Calculated properties

## LuFe2 (P63/mmc, No. 194)
DFT-r2SCAN results
total magnetic moment per atom: 1.28 μ_B/atom
lab value: LuFe2 (Fd-3m): saturation moment per atom 0.99 μB (4.2 K, saturation magnetization)

## Hf2Ir6H (Fm-3m, No. 225)
DFT-r2SCAN results
total magnetic moment per atom: 0.00 μ_B/atom

## defect chalcopyrite ZnGa2S4 (I-4)
r2SCAN+rVV10 results
total magnetic moment per atom: 0.00 μ_B/atom

## YCu6Al6 (Immm, No. 71)
DFT-r2SCAN results
total magnetic moment per atom: 0.00 μ_B/atom

## Tm2(SO4)3 (Pbcn, No. 60)
DFT-HSE06 results
remark: 4f moments left out
total magnetic moment per atom: 0.00 μ_B/atom

## Ti2Ga2Al (P4/m, No. 83)
DFT-r2SCAN results
total magnetic moment per atom: 0.00 μ_B/atom

## Pb16Tm7ScSb8O48 (C2, No. 5)
r2SCANh results
remark: 4f moments left out
total magnetic moment per atom: 0.00 μ_B/atom

## LuPdIn (P-62m, No. 189)
DFT-r2SCAN results
total magnetic moment per atom: 0.00 μ_B/atom

## Mg2ScSbO6 (R3, No. 146)
r2SCAN+rVV10 results
total magnetic moment per atom: 0.00 μ_B/atom

## ErAgSn (P63mc)
DFT-r2SCAN results
remark: 4f moments left out
total magnetic moment per atom: 0.00 μ_B/atom

## kawazulite (Bi2Te2Se)
rev-vdW-DF2 results
total magnetic moment per atom: 0.00 μ_B/atom

## Sc2Nb3Si3 (P63/mcm)
DFT-r2SCAN results
remark: the magnetic order is undecided
total magnetic moment per atom: 0.14 μ_B/atom

## BiAuCl6 (P-1, No. 2)
r2SCAN+rVV10 results
total magnetic moment per atom: 0.00 μ_B/atom

## Zn4Cr3Ti(P2O7)4 (P1, No. 1)
r2SCAN+U results
remark: the magnetic order is undecided
total magnetic moment per atom: 0.32 μ_B/atom

## TaAuBe (Pnma, No. 62)
DFT-r2SCAN results
total magnetic moment per atom: 0.00 μ_B/atom

## Sc5N4 (C2/m, No. 12)
DFT-r2SCAN results
total magnetic moment per atom: 0.00 μ_B/atom

## ScNi3 (Pm-3m, No. 221)
DFT-r2SCAN results
total magnetic moment per atom: 0.15 μ_B/atom

## TaNbO4 (Cmmm, No. 65)
DFT-r2SCAN results
total magnetic moment per atom: 0.00 μ_B/atom

## Dy2MnIr3 (P63/mmc, No. 194)
DFT-r2SCAN results
remark: 4f moments left out
total magnetic moment per atom: 0.00 μ_B/atom

## Sc4SbTe3 (I4/mmm, No. 139)
r2SCAN+rVV10 results
total magnetic moment per atom: 0.00 μ_B/atom

## K3TeCl (P21/m, No. 11)
r2SCAN+rVV10 results
total magnetic moment per atom: 0.00 μ_B/atom

## MgPd6Sb (P4/mmm, No. 123)
DFT-r2SCAN results
total magnetic moment per atom: 0.00 μ_B/atom

## Zr2Ir (Pnma, No. 62)
DFT-r2SCAN results
total magnetic moment per atom: 0.00 μ_B/atom

## WSi31 (Cm, No. 8)
DFT-r2SCAN results
remark: the magnetic order is undecided
total magnetic moment per atom: 0.06 μ_B/atom

## CuIn2AsSe2 (I-4m2, No. 119)
r2SCAN+rVV10 results
total magnetic moment per atom: 0.00 μ_B/atom

## Hf2CN (R-3m, No. 166)
r2SCAN+rVV10 results
total magnetic moment per atom: 0.00 μ_B/atom

## SmIr3P (I4mm)
DFT-r2SCAN results
remark: 4f moments left out
total magnetic moment per atom: 0.00 μ_B/atom

## Fe2Al (C2/m, No. 12)
DFT-r2SCAN results
total magnetic moment per atom: 1.66 μ_B/atom

## LiEu2Al (P4/mmm, No. 123)
r2SCAN+rVV10 results
total magnetic moment per atom: 0.00 μ_B/atom

## Ce2InO2 (I4/mmm, No. 139)
DFT-HSE06 results
remark: the magnetic order is undecided
total magnetic moment per atom: 0.00 μ_B/atom

## MnP-type chromium phosphide
DFT-PBEsol results
total magnetic moment per atom: 0.00 μ_B/atom

## GdNi7O12 (Im-3)
r2SCAN+U results
remark: the magnetic order is undecided
total magnetic moment per atom: 0.70 μ_B/atom